When the (101) surface of AlBrF4 (space group P21/c, no. 14) is calculated with r2SCAN, the ionization potential is 8.78 eV.

We ran r²SCAN+rVV10 on Ni(SCN)2 (space group C2/m, no. 12) and found that its largest atomic moment is 1.46 μB, its magnetisation is 0.00 T and its lead of parallel spins over the best other order is -4 meV per magnetic atom. As measured, it has an ordered moment of 1.75 μB (for Ni, 1.5 K, neutron powder diffraction).

We ran r²SCAN+rVV10 on ordered Mg0.5Zn0.5Sb (space group P42/mmc, no. 131) and found that its formation energy is -0.04 eV per atom.

When perovskite CaMnO3 (space group Pnma, no. 62) (start: r²SCAN) is calculated with spin-polarised G0W0 from r²SCAN, the margin from the conduction edge up to the lowest empty d level by G0W0 from r2SCAN is 0.00 eV.

We ran r2SCAN on TiMo4Ga2 (space group R-3m, no. 166) and found that its density is 8.06 g/cm³, its energy above competing phases is 328 meV/atom, its cohesive energy is 4.65 eV/atom and its states at Fermi level is 0.77 per eV per atom.

When HfGe2N4 (space group P4122, no. 91) is calculated with r2SCAN, the formation energy is -0.52 eV per atom.

When La3MoS6 (space group P21/c) is calculated with r²SCAN+rVV10, the net magnetic moment is 0.00 μB per atom.

When SrFe8Sc4V2O24 (space group P-3m1) is calculated with r²SCAN+U, the net magnetic moment is 0.00 μB per atom.

We ran r2SCAN on Mn2TiTe4 (space group C2/m, no. 12) and found that its density is 6.08 g/cm³, its energy above competing phases is 68 meV/atom, its cohesive energy is 3.52 eV/atom and its states at Fermi level is 0.35 per eV per atom.

When Ru2VO6 (space group C2/m, no. 12) is calculated with r²SCAN+U, the density is 6.46 g/cm³, the energy above competing phases is 75 meV/atom and the states at Fermi level is 0.25 per eV per atom.

When Zn2CrS4 (space group Pnnm, no. 58) is calculated with r²SCAN+rVV10, the calculated least direct gap is 1.08 eV.

We ran HSE06 on Rb3Hg3Cd (space group C2/m, no. 12) and found that its calculated band gap is 0.00 eV.

When Be2GeON2 (space group Cmc21, no. 36) is calculated with r2SCAN, the density is 4.31 g/cm³, the energy above competing phases is 58 meV/atom and the cohesive energy is 5.43 eV/atom.

When Sr2Sc2O5 (space group Pbam, no. 55) is calculated with r2SCAN, the calculated least direct gap is 3.31 eV.

We ran r2SCAN on InAl(BO3)2 (space group R32, no. 155) and found that its bulk modulus is 198 GPa.

We ran the RPA on the spins' coupling (on r²SCAN+U's orbitals) on Lu2MnVO6 (space group P21/c, no. 14) (remark: too small to rank the orders) and found that its lead of parallel spins by the RPA is 0.0 meV per magnetic atom.